Within DFT (r2SCAN), a (101)-oriented Hf5Fe4Pd surface (space group P4/mmm) (6.0 Å film) is found to have a surface energy of 2.7 J/m2.

a (110)-oriented CsCl-type KF surface (13.5 Å film) was studied in DFT (r2SCAN), where its ionization potential equals 5.8 eV. Experiment gives KF (Fm-3m) an ionisation energy of 10.44 eV (photoelectric threshold).

The (110) surface of Ga (space group Cmcm) (7.9 Å film) was studied in DFT (PBEsol), where its density of states within about 0.4 eV of the Fermi level equals 0.357 states/eV per atom.

Co substituting for Fe in Hf2FeIr (space group Fm-3m) (1 in 8) was studied in BEEF-vdW (remark: doubtful: it includes the strain energy of another functional's geometry), where its substitution energy equals -0.1 eV.

Y2MnAsO8 (space group I-4m2) was studied in hybrid DFT (HSE06), where its formation energy equals -2.4 eV/atom.

Within DFT (r2SCAN), the (110) surface of Ti4CoZn3 (space group P4/mmm) (10.7 Å film) is found to have a magnetic moment of 0.3 μB/atom.

a (11-20)-oriented Ti2PtAgAl2 surface (space group P-6m2) (8.8 Å film) was studied in HSE03, where its density of states within about 0.2 eV of the Fermi level equals 0.789 states/eV per atom.

ordered Hg0.4Zn0.6S0.8Se0.2 (space group I-4m2) was studied in DFT (PBEsol), where its bulk modulus equals 68 GPa.

a (001)-oriented CsTl2NbTe4 surface (space group I-42m) (9.0 Å film) was studied in hybrid DFT (HSE06), where its calculated smallest direct gap equals 2.480 eV.

Within DFT (PBEsol), the (100) surface of YbCuAs2 (space group P4/nmm) (9.7 Å film) is found to have a work function of 4.3 eV.

a (11-20)-oriented MgSc2N surface (space group P63/mmc) (6.4 Å film) was studied in hybrid DFT (HSE06) (remark: doubtful: it includes the strain energy of another functional's geometry), where its surface energy equals 1.3 J/m2.

An Al_Zn center in Sc4AgZn (space group P4/mmm) (1 in 4) was studied in DFT (LDA) (remark: doubtful: it includes the strain energy of another functional's geometry), where its substitution energy equals -0.2 eV.

Within DFT (r2SCAN), Zn substituting for Cu in CuMoO4-III (space group P-1) (1 in 4) (remark: not the ground state) is found to have a lattice constant a of 4.720 Å, a lattice constant b of 4.856 Å, a lattice constant c of 5.849 Å, a mean distance from the doped site to its 4 nearest neighbours of 2.018 Å and a change in volume per atom of -0.575 %.

Pd4Pt4In (space group I4/mmm) was studied in AM05, where its density of states within about 0.4 eV of the Fermi level equals 1.050 states/eV per atom.

The (101) surface of Sc3ZnAl2 (space group P4/mmm) (12.5 Å film) was studied in hybrid DFT (HSE06), where its calculated band gap equals 0.0 eV.

hexagonal perovskite CsVCl3 was studied in DFT (r2SCAN) (remark: not the ground state), where its largest spin moment on one atom equals 2.617 μB. In the lab, it shows an ordered moment of 1.97 μB (for V, neutron diffraction).